Simulation summary

## CaMgSi2P4 (space group I-4)
r2SCAN+rVV10 results
magnetization M: 0.0 Bohr magnetons per atom

## CaGa2SiO6 (space group P21/c)
r2SCAN, averaged at 300 K results
⟨mh*⟩: 5.12 m0

## LuScS2 (space group R-3m)
r²SCAN results
ρ: 6.37 g/cm³
formation energy with respect to competing phases: 6 meV/atom
cohesive energy: 5.66 eV per atom
DOS at the Fermi level: 0.47 per eV per atom

## Sn2AsS (space group R-3m), compare: mixture
PBEsol against the same mixture results
PBEsol decomposition energy ΔE_decomp (compound minus competing-phase mixture): 61 meV/atom

## K2AlSi (space group P4/nmm)
r²SCAN results
magnetization M: 0.0 Bohr magnetons per atom

## Bi4Se3 (space group R-3m)
GGA-PBEsol results
mean atomic volume: 30 Å³/atom
experiment: volume = 30.08 Å³/atom (diffraction)

## KSnAs (space group P63mc)
HSE06 with spin-orbit coupling results
theoretical band gap: 0.8 eV
experiment: band gap = 0.65 eV (powder, diffuse reflectance)

## CsScTi2O6 (space group Imm2)
HSE results
theoretical smallest direct band-gap energy Eg,dir: 4.51 eV

## ThAlSi2 (space group P-3m1)
r²SCAN results
heat of formation: -0.5 eV per atom

## MgTi5Sb2O16 (space group Cmmm)
an independent-particle absorption spectrum (r2SCAN, shifted to HSE06's gap) results
birefringence at a wavelength of 589 nm: 0.206
n at 589 nm: 2.31
theoretical optical absorption edge minus bandgap: 0.57 eV

## Sc2Pt3In (space group P-3m1)
r²SCAN results
integrated solar absorptance A_sol of an optically flat surface: 35 %
LSPR quality factor −ε′/ε″ (λ = 633 nm): 0.82
R(633 nm): 62 %
visible light transmittance of a film 10 nm thick: 48 %
difference in %R between polarizations (λ = 633 nm): 5 points
ratio of the two largest principal plasma energies (smaller/larger): 1

## NaZnP (space group P4/nmm)
a fit to the RPA's screening (on r2SCAN's bands) results
screening parameter: 1.19 Å⁻¹

## La3ZrO (space group Pm-3m), no spin
r²SCAN results
heat of formation: -1.1 eV per atom

## B2 TlCl
an optimally tuned hybrid (PBE-based) results
tuned fraction of short-range exact exchange: 35.9 %
spread Ω of the Wannier function used in the optimal tuning: 1.99 Å²

## LiIrPtAl (space group F-43m)
GGA-PBEsol results
300 K resistivity of 8-nm-wide square nanowires calculated with spin-orbit interaction: 14.5 μΩ·cm

## Sc3CuN (space group Pm-3m)
r2SCAN+rVV10 results
maximum local moment m_max: 0.14 μ_B
spontaneous magnetization: 0.17 T
magnitude of the spin polarization at the Fermi level: 60 %
energy change from FM to the most stable non-FM ordering: 20 meV per magnetic atom

## B2 ScIr (space group Pm-3m)
r²SCAN results
magnetization M: 0.0 Bohr magnetons per atom

## Rh4SnB2 (space group I4/mcm), element: Sn
PET-MAD, harmonic, on a structure that the potential relaxed and DFT didn't results
√⟨u²⟩ per Cartesian direction for Sn at T = 298 K (machine-learned force field): 0.071 Å

## YbNiAl4 (space group Cmcm)
r²SCAN results
magnetization M: 0.0 Bohr magnetons per atom

## CsNbWO6 (space group P212121)
r²SCAN results
magnetization M: 0.0 Bohr magnetons per atom

## NaCuTiS3 (space group Pnma)
HSE results
theoretical band gap: 0.9 eV

## Rb2CeCl6 (space group Fm-3m)
HSE results
theoretical smallest direct band-gap energy Eg,dir: 3.33 eV

## AcBiTe (space group P4/nmm)
r²SCAN results
minimum ħω_p over polarizations: 0.68 eV
integrated solar absorptance A_sol of an optically flat surface: 50 %
LSPR quality factor −ε′/ε″ (λ = 633 nm): 0.00
R(633 nm): 34 %
visible light transmittance of a film 10 nm thick: 71 %

## Li2PtF (space group R-3m)
r²SCAN results
ρ: 8.72 g/cm³
formation energy with respect to competing phases: 47 meV/atom
DOS at the Fermi level: 0.14 per eV per atom

## KB2C4 (space group Amm2)
the learned potential PET-MAD, at its own relaxed structure and not DFT's results
MLIP-relaxed volume: 13.27 Å³/atom
formation energy from a machine learning potential at its own optimized geometries: -0.066 eV per atom
MLIP energy above competing phases (MLIP-relaxed structures): 54 meV/atom

## Rb2Sr(TeO3)2 (space group R-3)
GGA-PBEsol results
magnetization M: 0.0 Bohr magnetons per atom

## BiSbO2I2 (space group P4mm)
r2SCAN+rVV10 results
heat of formation: -1.0 eV per atom

## AlSCl (space group P21/c)
r2SCAN+rVV10 results
mean atomic volume: 24 Å³/atom

## SrMg3Tl (space group P4/nmm)
GGA-PBEsol results
heat of formation: -0.2 eV per atom

## Ca6La6O3(BO3)8 (space group Cm)
r²SCAN results
ρ: 4.54 g/cm³
formation energy with respect to competing phases: 25 meV/atom
cohesive energy: 6.72 eV per atom

## GaBr3Cl6 (space group R-3)
HSE results
theoretical band gap: 3.3 eV

## ScAlF6 (space group P312), temperature: 300
Boltzmann equation in PET-MAD (on a structure that the potential relaxed and DFT didn't) results
isotropic average of the lattice thermal conductivity κl at 300 K from MLP-based BTE calculations: 10.10 W/m-K
κph at 300 K along the most thermally conductive direction, from the BTE using a machine learning potential (MLP): 15.00 W/m-K
smallest principal value of the MLIP-based BTE lattice thermal conductivity tensor at 300 K: 7.60 W/m-K
lattice thermal conductivity anisotropy ratio κ_max/κ_min at 300 K (BTE, machine-learned potential): 1.96
isotropic average of κl at 300 K in the absence of isotopic disorder (MLFF-based Boltzmann transport calculation): 10.10 W/m-K
phonon ⟨Γ/ω⟩ at 300 K (MLIP, BTE): 1.6 %